Computed values

Calculations on VWRhPt (Pmmm) (+4.5% shear strain between [100] and [001]) with DFT (r2SCAN) yield a DOS within ~0.2 eV of EF of 0.523 states/eV per atom, a ⟨vF⟩ of 5.903 10⁵ m/s, a strain energy per atom of 16.47 meV per atom and a shear stress τ of 8.232 GPa. With DFT (LDA), we obtain for CsVTe₃ (C222₁) a DOS within ~0.2 eV of EF of 0.281 states/eV per atom. Calculations on MoPt₆Zn (P4/mmm) with r²SCAN-L yield a DOS within ~0.2 eV of EF of 0.684 states/eV per atom. Calculations on ZrNbCSn (P3̄m1) with SG4 yield a DOS within ~0.2 eV of EF of 0.389 states/eV per atom. Calculations on LaCo5Al2 (I4/mmm) with PBEsol+SOC yield a DOS within ~0.2 eV of EF of 1.057 states/eV per atom, a maximum site-projected spin moment of 1.256 μ_B and a largest orbital moment magnitude on any atom of 0.081 μ_B. With hybrid DFT (HSE06), we obtain for Mo₃Cr (Immm) a DOS within ~0.2 eV of EF of 0.445 states/eV per atom and a ⟨vF⟩ of 7.843 10⁵ m/s. With DFT (PBEsol), we obtain for Pd₅Sn (R32) a DOS within ~0.2 eV of EF of 0.639 states/eV per atom, a VRH shear modulus G of 51.83 GPa, a Hill-averaged Young's modulus of 142.4 GPa, a stiffness matrix element C11 of 271.3 GPa, a stiffness matrix element C12 of 167.1 GPa and a stiffness matrix element C13 of 131.4 GPa. With DFT (PBEsol), we obtain for MoNiSi₂ (P4/nmm) (fixed TiNiSi₂ cell) a DOS within ~0.2 eV of EF of 0.310 states/eV per atom. With rVV10, we obtain for VSnS₂Se₂ (P3̄m1) (-1% equibiaxial strain in (0001)) a DOS within ~0.2 eV of EF of 0.293 states/eV per atom, a spin polarisation in the vicinity of the Fermi level of 77.32 %, a maximum site-projected spin moment of 1.188 μ_B, a strain energy per atom of 1.830 meV per atom and an average in-plane normal stress (+ tensile, − compressive) of -1.360 GPa. With OFR2, we obtain for LaIrSiN (P4/nmm) a DOS within ~0.2 eV of EF of 0.310 states/eV per atom. Calculations on TiRh₂Li (P4/mmm) (fixed TiRh₂Zn cell) with HSEsol yield a DOS within ~0.2 eV of EF of 0.334 states/eV per atom and a ⟨vF⟩ of 6.928 10⁵ m/s. Calculations on L12 TaRh₃ (-1.2% uniaxial deformation along [001]) with HISS+SOC yield a DOS within ~0.2 eV of EF of 0.291 states/eV per atom, a ⟨vF⟩ of 7.466 10⁵ m/s, a strain energy per atom of 2.184 meV per atom and a uniaxial tensile stress (negative in compression) of -4.166 GPa. Calculations on Mo3Al5 (Fmm2) (on the lattice of Ti3Al5) with HSEsol yield a DOS within ~0.2 eV of EF of 0.307 states/eV per atom. With DFT (LDA), we obtain for Sc₃NiAl₅ (P6̄2m) (fixed La₃NiAl₅ cell) a DOS within ~0.2 eV of EF of 0.456 states/eV per atom. With OFR2, we obtain for ZnRh2Pt (I4/mmm) (remark: doubtful: the average over energy may be far from the value at the Fermi level itself, and can even change the other way) a DOS within ~0.2 eV of EF of 1.055 states/eV per atom. With AM05, we obtain for LaAuZnP₂ (P3m1) (fixed LaAuZnAs₂ cell) a DOS within ~0.2 eV of EF of 0.040 states/eV per atom. With DFT (r2SCAN), we obtain for ZrCdGa₂ (P4/mmm) a DOS within ~0.2 eV of EF of 0.280 states/eV per atom. With DFT (PBEsol), we obtain for La₄N₃ (I4/mmm) a DOS within ~0.2 eV of EF of 0.460 states/eV per atom, a VRH shear modulus G of 57.53 GPa, a Hill-averaged Young's modulus of 144.2 GPa, a stiffness matrix element C11 of 187.9 GPa, a stiffness matrix element C12 of 53.56 GPa and a stiffness matrix element C13 of 51.45 GPa. With DFT (r2SCAN), we obtain for LaCo2GeP (I4mm) a DOS within ~0.2 eV of EF of 0.509 states/eV per atom, a spin polarisation in the vicinity of the Fermi level of -3.12 %, a maximum site-projected spin moment of 0.911 μ_B, an intraband plasma frequency ωp (isotropic average) of 4.005 eV, an ωp (basal plane) of 3.545 eV and an intraband plasma frequency ωp (E ∥ c) of 4.795 eV. Calculations on ordered EuSe₀.₂₅Te₀.₇₅ (R3̄m) with r²SCAN+SOC (remark: doubtful: the average over energy may be far from the value at the Fermi level itself, and can even change the other way) yield a DOS within ~0.2 eV of EF of 1.474 states/eV per atom. With hybrid DFT (HSE06), we obtain for CaLiSn (I4/mmm) a DOS within ~0.2 eV of EF of 0.365 states/eV per atom, a VRH shear modulus G of 21.44 GPa, a Hill-averaged Young's modulus of 53.03 GPa, a stiffness matrix element C11 of 69.32 GPa, a stiffness matrix element C12 of 14.25 GPa and a stiffness matrix element C13 of 15.30 GPa. Calculations on Ti₂Mo (I4/mmm) with WC yield a DOS within ~0.2 eV of EF of 1.658 states/eV per atom and a ⟨vF⟩ of 2.579 10⁵ m/s. Calculations on bcc Nb (+1% equibiaxial strain in (001)) with SG4 yield a DOS within ~0.2 eV of EF of 1.518 states/eV per atom, a ⟨vF⟩ of 5.583 10⁵ m/s, an intraband plasma frequency ωp (isotropic average) of 9.297 eV, an ωp (basal plane) of 9.231 eV, an intraband plasma frequency ωp (E ∥ c) of 9.428 eV and a ρ0λ averaged over transport directions of 3.870 10⁻¹⁶ Ω m². Measurements on unstrained Nb (Im-3m) find a plasma energy of 7.21 eV (from infrared Drude fit, optical), a plasma energy of 7.91 eV (from infrared Drude fit, optical) and a product of resistivity and mean free path of 3.7 10⁻¹⁶ Ω m² (the empirical constant of Goodman and Kuhn). Calculations on Zn2PtAg (P4/mmm) with r²SCAN+SOC yield a DOS within ~0.2 eV of EF of 0.212 states/eV per atom. Calculations on AuAs (P2₁/m) with WC yield a DOS within ~0.2 eV of EF of 0.429 states/eV per atom and a ⟨vF⟩ of 10.07 10⁵ m/s. Calculations on ZrTiCu (I4mm) with DFT (PBEsol) yield a DOS within ~0.2 eV of EF of 0.633 states/eV per atom and a ⟨vF⟩ of 3.375 10⁵ m/s. Calculations on rock-salt CdO with WC+SOC yield a DOS within ~0.2 eV of EF of 0.235 states/eV per atom and a ⟨vF⟩ of 2.293 10⁵ m/s. With r²SCAN+D3(BJ)-ATM+SOC, we obtain for Mg₃Rh₄Al (P4/mmm) a DOS within ~0.2 eV of EF of 0.397 states/eV per atom. With DFT (LDA), we obtain for BaMgGaSn2 (I-4m2) a DOS within ~0.2 eV of EF of 0.447 states/eV per atom. Calculations on TiIrAg₂ (P4/mmm) with HSE12s yield a DOS within ~0.2 eV of EF of 0.229 states/eV per atom, a spin polarisation in the vicinity of the Fermi level of 45.60 % and a maximum site-projected spin moment of 1.050 μ_B. Calculations on L12 TiPd3 (Pm-3m) (+2% biaxial strain in the (001) plane) with revTPSS yield a DOS within ~0.2 eV of EF of 0.536 states/eV per atom, a ⟨vF⟩ of 2.125 10⁵ m/s, a strain energy per atom of 8.903 meV per atom and an average in-plane normal stress (+ tensile, − compressive) of 5.104 GPa. Calculations on VO (R3̄m) with r²SCAN+SOC yield a DOS within ~0.2 eV of EF of 0.671 states/eV per atom and a ⟨vF⟩ of 4.719 10⁵ m/s.